First-principles data

| crystal | space group | system | method | remark | result | measured |
|---|---|---|---|---|---|---|
| VNiGeSi | Pmn2$_{1}$ | - | LAK | - | mean density of states in a window of roughly ±0.2 eV centred on E$_{F}$ 0.302 states/eV per atom; spin polarisation of the electronic states near the Fermi level -34.35 %; maximum atom-resolved spin moment 0.994 Bohr magnetons | - |
| HfTaNbSi$_{6}$ | P2 | - | PW91 | - | mean density of states in a window of roughly ±0.2 eV centred on E$_{F}$ 0.220 states/eV per atom | - |
| PtCo$_{3}$Ge$_{2}$Si$_{2}$ | Pm | under 12 GPa pressure | rev-vdW-DF2 | doubtful: the average over energy may be far from the value at the Fermi level itself, and can even change the other way | mean density of states in a window of roughly ±0.2 eV centred on E$_{F}$ 0.399 states/eV per atom | - |
| Sn$_{3}$Ge$_{2}$C | P3m1 | - | r²SCAN | - | mean density of states in a window of roughly ±0.2 eV centred on E$_{F}$ 0.266 states/eV per atom | - |
| LiSc | P4/mmm | - | r²SCAN+D3(BJ) | doubtful: it relaxed to a cell whose proportions differ from the given one's by over 8% | mean density of states in a window of roughly ±0.2 eV centred on E$_{F}$ 1.224 states/eV per atom; E$_{rel}$ (reference: P4/nmm ordering, 17% unlike pairs) 62.91 meV/atom | - |
| fcc Co | - | -2.4% (001) biaxial strain | PW91 | - | mean density of states in a window of roughly ±0.2 eV centred on E$_{F}$ 1.183 states/eV per atom; Fermi-surface average of v$_{F}$ 3.665 10⁵ m/s; spin polarisation of the electronic states near the Fermi level -74.09 %; maximum atom-resolved spin moment 1.716 Bohr magnetons | Co (cubic close-packed (fcc), nanocrystalline, Fm-3m): ordered moment 1.8 μB (film, 21.6 nm, for Co, 300 K, SQUID magnetometry) |
| TiHfCN | P4/mmm | biaxially strained by -2.4% in the (100) plane, cell otherwise fixed | GGA-PBEsol | - | mean density of states in a window of roughly ±0.2 eV centred on E$_{F}$ 0.284 states/eV per atom; Fermi-surface average of v$_{F}$ 6.849 10⁵ m/s; strain-induced change in total energy 28.77 meV/atom; average in-plane stress (tensile positive) -18.56 GPa | - |
| PdSi | Pm$\bar{3}$m | - | LDA | - | mean density of states in a window of roughly ±0.2 eV centred on E$_{F}$ 0.327 states/eV per atom; Fermi-surface average of v$_{F}$ 9.216 10⁵ m/s; relative energy vs. the P213 polymorph 107.9 meV/atom | - |
| BeFeNi$_{2}$ | P4/mmm | +1.5% (001) biaxial strain | GGA-PBE | - | mean density of states in a window of roughly ±0.2 eV centred on E$_{F}$ 0.554 states/eV per atom; spin polarisation of the electronic states near the Fermi level -23.56 %; maximum atom-resolved spin moment 2.657 Bohr magnetons; strain-induced change in total energy 3.208 meV/atom; average in-plane stress (tensile positive) 3.071 GPa | - |
| CrTaSe$_{4}$ | P$\bar{6}$m2 | - | r²SCAN | doubtful: a missing or small moment may come from starting with too little spin, or none | mean density of states in a window of roughly ±0.2 eV centred on E$_{F}$ 0.428 states/eV per atom | - |
| ZrTiS$_{3}$Se | P3m1 | +2% [11$\bar{2}$0] uniaxial strain, lateral dimensions fixed | rev-vdW-DF2 | - | mean density of states in a window of roughly ±0.2 eV centred on E$_{F}$ 0.198 states/eV per atom; strain-induced change in total energy 2.907 meV/atom; axial stress under uniaxial loading (tensile positive) 2.347 GPa | - |
| TaNbAl$_{6}$ | P4/mmm | +1% (001) biaxial strain | TPSS | - | mean density of states in a window of roughly ±0.2 eV centred on E$_{F}$ 0.133 states/eV per atom | - |
| PdPt$_{3}$Si$_{4}$ | Amm2 | - | GGA-PBEsol | - | mean density of states in a window of roughly ±0.2 eV centred on E$_{F}$ 0.139 states/eV per atom | - |
| C15 ZrV2 | Fd-3m | - | GGA-PBE | - | mean density of states in a window of roughly ±0.2 eV centred on E$_{F}$ 1.876 states/eV per atom | - |
| Nb$_{2}$RuFe | P4/mmm | - | GGA-PBE | - | mean density of states in a window of roughly ±0.2 eV centred on E$_{F}$ 0.836 states/eV per atom; Fermi-surface average of v$_{F}$ 3.203 10⁵ m/s; spin polarisation of the electronic states near the Fermi level 32.75 %; maximum atom-resolved spin moment 1.665 Bohr magnetons | - |
| Ni$_{2}$AsBi | P$\bar{6}$m2 | +0.75% (0001) biaxial strain | GGA-PBEsol | - | mean density of states in a window of roughly ±0.2 eV centred on E$_{F}$ 0.627 states/eV per atom; Fermi-surface average of v$_{F}$ 5.463 10⁵ m/s; strain-induced change in total energy 0.666 meV/atom; average in-plane stress (tensile positive) 0.783 GPa | - |
| HfZr2Ti2N5 | R-3m | - | LDA | - | mean density of states in a window of roughly ±0.2 eV centred on E$_{F}$ 0.373 states/eV per atom | - |
| W3Ru3P2 | Pm | - | GGA-PBE | - | mean density of states in a window of roughly ±0.2 eV centred on E$_{F}$ 0.698 states/eV per atom | - |
| CuGeO$_{2}$ | P4/nmm | under 2.5 GPa pressure | r²SCAN | - | mean density of states in a window of roughly ±0.2 eV centred on E$_{F}$ 0.276 states/eV per atom | - |
| Li$_{4}$BaMgSi$_{2}$ | Pmm2 | -1.2% (100) biaxial strain | GGA-PBEsol | doubtful: the average over energy may be far from the value at the Fermi level itself, and can even change the other way | mean density of states in a window of roughly ±0.2 eV centred on E$_{F}$ 0.160 states/eV per atom | - |
| CuAl$_{2}$B$_{6}$ | C2/m | -1.2% (001) biaxial strain | GGA-PBEsol | - | mean density of states in a window of roughly ±0.2 eV centred on E$_{F}$ 0.178 states/eV per atom; strain-induced change in total energy 2.463 meV/atom; average in-plane stress (tensile positive) -3.893 GPa | - |
| Ag$_{3}$Cd$_{3}$Sn$_{2}$ | Pmm2 | sheared by +2.25% between the [001] and [100] axes | PBE+D3 | - | mean density of states in a window of roughly ±0.2 eV centred on E$_{F}$ 0.313 states/eV per atom | - |
| B2 AuGd | - | - | LDA | doubtful | mean density of states in a window of roughly ±0.2 eV centred on E$_{F}$ 0.968 states/eV per atom; spin polarisation of the electronic states near the Fermi level -28.38 % | - |
| TaSe$_{2}$ | R$\bar{3}$m | - | rev-vdW-DF2 | - | mean density of states in a window of roughly ±0.2 eV centred on E$_{F}$ 0.523 states/eV per atom; Fermi-surface average of v$_{F}$ 5.293 10⁵ m/s | - |